At the hybrid DFT (HSE06) level, NaScAg2Cl6 (space group R3) shows a computed smallest valence-to-conduction band gap at the same k-point of 4.426 eV.

According to SevenNet-l3i5 (machine-learned potential), zinc-blende BeSe (space group F$\bar{4}$3m) (-1.2% (111) biaxial strain) (remark: without LO-TO splitting) has a highest-frequency Γ mode without LO–TO splitting of 488 cm-1. As measured, BeSe (F-43m) has a highest zone-centre phonon of 501 cm⁻¹ (film, Raman scattering).

According to optB88-vdW, CdSnGeZnO4 (space group Pm) has a m$_h$* (harmonic average over directions) of 0.597 m_0.

At the DFT (r2SCAN) level, CuAgGa2Br8 (space group C2) (at 1.5 GPa) shows a low-frequency dielectric constant of 5.

According to DFT (LDA), Cd$_2$SSe (space group P$\bar{4}$m2) has a formation energy of -0.6 eV atom⁻¹.

At the DFT (r2SCAN) level, BaPdZn$_2$Si (barium palladium zinc silicide) (space group I4mm) (shear strain of +1.5% between the [110] and [001] directions) shows a mean density of states in a window of roughly ±0.2 eV centred on E$_F$ of 0.432 states/eV per atom, a strain-induced change in total energy of 0.515 meV per atom and a stress in shear of 0.548 GPa.

At the rVV10 level, ZrMoS$_4$ (zirconium molybdenum sulfide) (space group Pm) (remark: without LO-TO splitting) shows a highest-frequency Γ mode without LO–TO splitting of 368 cm-1.

At the hybrid DFT (HSE06) level, SrZrO$_3$ (strontium zirconium oxide) (space group Imma) shows a lattice parameter a of 5.820 Å, a b-axis length of 8.175 Å, a c-axis length of 5.831 Å, a crystal density of 5.431 g cm⁻³ and an average nearest-neighbour interatomic distance of 2.175 Å. In the lab, SrZrO3 (Pnma) shows a density of 5.48 g/cm³.

At the DFT (r2SCAN) level, TiZr2MoN4 (space group P3m1) shows a magnetic moment of 0.2 μB/atom.

At the RPA@r2SCAN level, LiZrRhSi (space group F-43m) shows a formation energy of -0.8 eV atom⁻¹.

At the SCAN+rVV10 level, Sn2GeSi5 (space group Cmm2) shows a computed band gap of 0.3 eV.

According to DFT-PBEsol, SrHfO$_3$ (strontium hafnium oxide) (space group Cmcm) (remark: without LO-TO splitting) has a highest-frequency Γ mode without LO–TO splitting of 810 cm-1.

According to PET-MAD-S 1.6+D3(BJ) (machine-learned potential), MgSe (space group R3m) (+0.8% uniaxial strain along [1-100]) (remark: without LO-TO splitting) has a highest-frequency Γ mode without LO–TO splitting of 323 cm-1.

At the DFT (r2SCAN) level, the V-Mn-Ir-Pt compound VMnIrPt (space group Pmmm) (remark: doubtful) shows an isotropic Poisson ratio (VRH) of 0.266, a longitudinal wave velocity of the polycrystalline aggregate of 4.905 km s⁻¹, a transverse sound velocity v$_t$ of the polycrystalline aggregate of 2.769 km s⁻¹ and an elastic Debye temperature θ$_D$ of 379.9 K.

According to PET-OMat-S+D3(BJ) (machine-learned potential), HgZn2S3 (space group R3m) has an elastic modulus C$_{44}$ of 23.61 GPa, an isotropic Poisson ratio (VRH) of 0.330, a longitudinal wave velocity of the polycrystalline aggregate of 4.319 km s⁻¹, a transverse sound velocity v$_t$ of the polycrystalline aggregate of 2.175 km s⁻¹ and an elastic Debye temperature θ$_D$ of 261.3 K.

At the DFT (LDA) level, Sc4PSe3 (space group Pm-3m) (-1% biaxial strain in the (111) plane) shows a strain-induced change in total energy of 1.793 meV per atom and a mean biaxial stress (tension positive) of -1.546 GPa.